Computed values

| Compound | Symmetry | Case | experiment | Functional | Remark | Result |
|---|---|---|---|---|---|---|
| CTe2 | Ibam | - | - | optB88-vdW | - | average volume per atom 33.8 Å³ per atom |
| Ni4MgSb | C2/m | on the lattice of Ni4ZnSb | - | r2SCAN | - | lowest zone-centre optic mode frequency (negative when imaginary) 30.50 cm-1 |
| Ti4AuAsO2 | P-6m2 | - | - | MACE-MPA-0 (machine-learned potential) | doubtful: it relaxed to a cell whose proportions differ from the given one's by over 8% | heat of formation -1.51 eV atom⁻¹ |
| B2NP | Pmn21 | - | - | rSCAN | - | average volume per atom 8.6 Å³ per atom |
| ScCoPdIn | F-43m | - | - | MACE-MPA-0 (machine-learned potential) | - | heat of formation -0.49 eV atom⁻¹ |
| ScGaAl | Pmma | - | - | r2SCAN+SOC | - | theoretical VBM–CBM gap 0.00 eV |
| chalcostibite CuSbS2 | Pnma | +3% uniaxial strain along [100] | - | PET-MAD-S 1.6 (machine-learned potential) | - | energy difference ΔE with respect to the unstrained lattice 5.284 meV/atom; stress along the uniaxial loading direction (positive for tension) 2.663 GPa |
| GePb3C3Sn | Pmm2 | - | - | r2SCAN+rVV10 | - | average volume per atom 20.7 Å³ per atom |
| ordered Mg0.75Zn0.25O | Cmmm | -1% biaxial strain in the (001) plane | - | GW (G0W0@HSE06) | - | theoretical VBM–CBM gap 6.62 eV |
| TiNb2Sn | Ama2 | - | - | vdW-DF3-opt1 | - | DOS within ~0.2 eV of EF 1.549 states/eV per atom |
| CrSiTe3 | R-3 | - | - | PBEsol+DMFT | - | largest long-lived d-shell local moment in the paramagnetic state 3.452 μ_B; maximum short-time (τ = 0) d-shell moment 3.646 μ_B |
| MgCu2GeTe4 | I-42m | - | - | optPBE-vdW | - | elastic constant C44 23.92 GPa; Poisson's ratio (Hill) 0.319; aggregate compressional wave velocity VP 3.608 km s⁻¹; polycrystalline shear wave velocity 1.861 km s⁻¹; θD^el 200.3 K |
| SrPdSb | P-6m2 | +3% uniaxial strain along [1-100], other dimensions held | - | r2SCAN | doubtful | energy difference ΔE with respect to the unstrained lattice 9.117 meV/atom |
| Ga3AlN4 | Pm | - | Al0.25Ga0.75N (alloy, amorphous): optical gap = 4.1 eV (film, from transmission cutoff near 300 nm, UV-visible transmission) | HSE06 | - | theoretical VBM–CBM gap 3.73 eV |
| CsIn5Bi2 | P3m1 | on the lattice of CsNa5Bi2 | - | r2SCAN | - | DOS within ~0.2 eV of EF 0.591 states/eV per atom |
| LiPdGa2 | Fm-3m | - | - | MS2 | - | heat of formation -0.57 eV atom⁻¹ |
| CsMgAs | P4/nmm | - | - | PBEsol | doubtful: two programs disagree under PBEsol | lattice thermal conductivity parallel to c (300 K) 0.718 W/(m·K) |
| Ba4Mg2CuAuSn4 | Imm2 | - | - | PET-OMat-S (machine-learned potential) | without LO-TO splitting | top zone-centre optical mode 262 cm-1 |
| ZrVW2 | P4/mmm | - | - | PBEsol | - | θD^el 221.7 K |
| cubic Cs2AgBiCl6 | - | -0.8% biaxial strain in the (001) plane | unstrained Cs2AgBiCl6 (Fm-3m): highest zone-centre phonon = 280 cm⁻¹ (single crystal, Raman spectroscopy at 532 nm) | r2SCAN | without LO-TO splitting | top zone-centre optical mode 280 cm-1 |
| AcRhH6 | R-3m | -3% biaxial strain in the (0001) plane | - | HSE06 | without LO-TO splitting | top zone-centre optical mode 2032 cm-1 |
| Ca2HgZn3O6 | P3m1 | - | - | TM | doubtful: it includes the strain energy of another functional's geometry | heat of formation -1.59 eV atom⁻¹ |
| beta-CuI | P-3m1 | - | CuI (F-43m): highest zone-centre phonon = 133 cm⁻¹ (single crystal, 80 K, Raman) | vdW-DF3-opt1 | without LO-TO splitting | top zone-centre optical mode 169 cm-1 |
| VIrRh2 | P4/mmm | - | - | r2SCAN | - | average volume per atom 13.6 Å³ per atom |